Calculated properties

| crystal | space group | case | experiment | method | result |
|---|---|---|---|---|---|
| Hg6S2Se3Te | P3m1, No. 156 | (0001)-plane biaxial strain: +2% | - | DFT-LDA | energy relative to the unstrained cell 6.123 meV/atom; mean in-plane stress, positive in tension 1.754 GPa |
| La2AlLuO6 | Pm, No. 6 | - | - | SevenNet-0 (machine-learned potential) | lowest optical phonon at the zone centre (negative if imaginary) 80.43 cm⁻¹ |
| Co3Ni2Si10 | Immm | - | - | SevenNet-l3i5 (machine-learned potential) | lowest optical phonon at the zone centre (negative if imaginary) 76.95 cm⁻¹ |
| indium metaphosphate | Cc, No. 9 | - | volume = 13.12 Å³/atom (diffraction) | DFT (PBE) | volume 13.8 Å³/atom |